Calculated properties

formula & space group & system & functional & volume [Å³ per atom] & observed \\
\hline
PtPdGeSi & P2$_1$ & - & PBE & 16.8 & - \\
fluorite-type lutetium dihydride & - & biaxial ε$_∥$ = -0.5%, (111) plane & CHGNet 0.3.0 (machine-learned potential) & 10.6 & unstrained LuH2 (Fm-3m): volume 10.62 Å³/atom (diffraction) \\
ordered AgIn$_{0.5}$Ga$_{0.5}$O$_2$ & P2/m & - & RPBE & 14.3 & - \\
GaAlAs2 & P3m1 & at 0.5 GPa & GFN1-xTB (tight binding) & 22.6 & - \\